Calculated properties

When ilmenite LN (under +5.4% shear between [1-100] and [0001]) is calculated with r²SCAN, the strain energy is 2.168 meV/atom and the shear stress σs is 1.188 GPa. We ran r²SCAN on rock-salt YN (Fm-3m) (+1.12% shear strain between [001] and [110]) and found that its strain energy is 0.755 meV/atom and its shear stress σs is 1.474 GPa. When trigonal FeCoAl (P3m1) is calculated with LDA, the E_f is -0.39 eV/atom. When triclinic Cu2Ga2Se2TeS (P1) is calculated with GGA-PBEsol, the V/N is 21.9 Å3/atom. We ran PBEsol+DMFT on tetragonal NiPd2Co (I4/mmm) and found that its long-time d-shell moment in the paramagnet (maximum over sites) is 1.837 Bohr magnetons and its max. d-shell μ_inst is 1.971 Bohr magnetons. We ran HSE06 on monoclinic LiLa2RuO6 (C2/m) (-3.6% isotropic strain within the (001) plane) and found that its maximum spin magnetic moment on a single atom is 2.092 Bohr magnetons, its strain energy is 25.37 meV/atom and its average in-plane stress (σxx + σyy)/2 (tensile > 0) is -9.644 GPa. Experimentally, unstrained LiLa2RuO6 (P21/c) has an ordered moment of 2.2 μB (powder, for Ru, neutron diffraction). We ran PET-OMat-S (machine-learned potential) on monoclinic Ba4SnGeBi4 (Cm) (under biaxial strain of +2.4% in the (010) plane, other dimensions fixed) and found that its strain energy is 8.093 meV/atom and its average in-plane stress (σxx + σyy)/2 (tensile > 0) is 1.288 GPa. We ran vdW-DF-C09 on orthorhombic Li2Ba2AsBi (Ama2) (remark: doubtful: it includes the strain energy of another functional's geometry) and found that its E_f is -1.02 eV/atom. We ran GGA-PBEsol on trigonal NaMgSbI6 (P312) and found that its bulk modulus K is 15 GPa. We ran r2SCAN+D3(BJ) on C4H12Br6O4Ta2 (P-1) and found that its lattice parameter along the a axis is 6.456 Å, its b-axis lattice constant is 7.257 Å, its c lattice constant is 9.300 Å, its calculated density is 3.901 g/cm³, its mean NN distance is 1.494 Å and its shortest O–neighbor distance in the first coordination shell is 1.407 Å. As measured, it has a = 6.51, b = 7.174, c = 9.206 Å (100 K, X-ray diffraction, on the paper's own axes). When tetragonal ScV2Si4 (I4/mmm) (P = 8 GPa) is calculated with TM, the V/N is 13.0 Å3/atom. When LiLa2FeO6 (R-3) is calculated with HLE17 (remark: not the ground state), the net magnetic moment μ is 0.30 μ_B/atom. We ran optB88-vdW on LaFeSi (P4/nmm) (+3% biaxial strain in the (100) plane, other dimensions held) and found that its D(E) averaged from about 0.2 eV below to about 0.2 eV above EF is 0.973 states/eV per atom, its strain energy is 17.59 meV/atom and its average in-plane stress (σxx + σyy)/2 (tensile > 0) is 4.319 GPa. We ran SevenNet-l3i5 (machine-learned potential) on cubic PuNi3 (Pm-3m) and found that its bulk modulus K is 151 GPa. We ran SevenNet-0 (machine-learned potential) on orthorhombic TiNbRu4Co2 (Pmm2) and found that its E_f is -0.17 eV/atom. When trigonal CdZn2BiSb (P-3m1) is calculated with AM05, the D(E) averaged from about 0.2 eV below to about 0.2 eV above EF is 0.335 states/eV per atom. We ran r²SCAN on C40 VSi2 (P6222) (+0.5% biaxial strain in the (11-20) plane) and found that its lattice parameter along the a axis is 4.549 Å, its c lattice constant is 6.353 Å, its calculated density is 4.702 g/cm³, its mean NN distance is 2.482 Å, its shortest V–neighbor distance in the first coordination shell is 2.499 Å and its maximum distance from V to its first-shell neighbors is 2.666 Å. As measured, unstrained VSi2 (C40, P6222) has a = 4.56, c = 6.36 Å and a density of 4.63 g/cm³. We ran r²SCAN on TiCo2Ni (I-4m2) (remark: doubtful) and found that its computed E_gap is 0.00 eV. We ran GGA-PBEsol on MgAgAlTe3 (Cm) (remark: doubtful) and found that its harmonic mean of the directional hole effective masses is 0.604 m_e. We ran HSE06 on orthorhombic BaBF5 (Pmn2_1) (+1.5% isotropic strain within the (001) plane) and found that its lattice parameter along the a axis is 5.082 Å, its b-axis lattice constant is 8.720 Å, its c lattice constant is 4.470 Å, its calculated density is 4.076 g/cm³, its mean NN distance is 1.766 Å and its shortest B–neighbor distance in the first coordination shell is 1.376 Å. We ran GGA-PBEsol on tetragonal Fe5PtCoNi3 (P4mm) (-1.6% isotropic strain within the (001) plane) and found that its D(E) averaged from about 0.2 eV below to about 0.2 eV above EF is 0.826 states/eV per atom, its spin polarization near EF is -38.04 %, its maximum spin magnetic moment on a single atom is 2.640 Bohr magnetons, its strain energy is 5.036 meV/atom and its average in-plane stress (σxx + σyy)/2 (tensile > 0) is -4.564 GPa. When YVOSe2 (C2/m) (spins alternating (001) planes) is calculated with HSE06, the maximum spin magnetic moment on a single atom is 1.895 Bohr magnetons. We ran HSE06+D3(BJ) on trigonal Hf2Ta2SSe7 (P3m1) and found that its computed E_gap is 0.00 eV. When N-niobia is calculated with HSE06, the lattice parameter along the a axis is 28.66 Å, the b-axis lattice constant is 3.784 Å, the c lattice constant is 17.66 Å, the calculated density is 4.506 g/cm³, the mean NN distance is 1.847 Å and the lattice angle β of the conventional cell is 125.1 °. In the lab, Nb2O5 (phase not stated) shows a density of 4.5 g/cm³. We ran PBEsol+D3 on tetragonal Cs2PbHgCl6 (P4/mmm) (P4/mmm-type order, 33% pairs of dissimilar atoms) (remark: doubtful: it includes the strain energy of another functional's geometry) and found that its configurational energy (Fm-3m ordering taken as zero) is 14.09 meV/atom. We ran SCAN+rVV10 on UAgGa (P63/mmc) and found that its E_f is -0.03 eV/atom. We ran GGA-PBEsol on Co7Cu (Imm2) and found that its computed E_gap is 0.00 eV. When cadmium tin diphosphide chalcopyrite (+1% isotropic strain within the (100) plane) is calculated with GGA-PBEsol, the harmonic mean of the directional hole effective masses is 0.084 m_e, the strain energy is 1.170 meV/atom and the average in-plane stress (σxx + σyy)/2 (tensile > 0) is 0.810 GPa. When trigonal UCu2P2 (P-3m1) (under biaxial strain of +2.25% in the (10-10) plane, other dimensions fixed) is calculated with SevenNet-l3i5 (machine-learned potential), the strain energy is 12.44 meV/atom and the average in-plane stress (σxx + σyy)/2 (tensile > 0) is 5.056 GPa. We ran r²SCAN on In2PbZnCl6 (R-3) and found that its V/N is 28.3 Å3/atom. We ran r²SCAN on PbHgZn2Te2Se2 (P1) and found that its E_f is -0.47 eV/atom. When NaLiZnTe2 (P3m1) is calculated with TPSSh, the computed Eg^dir is 1.660 eV.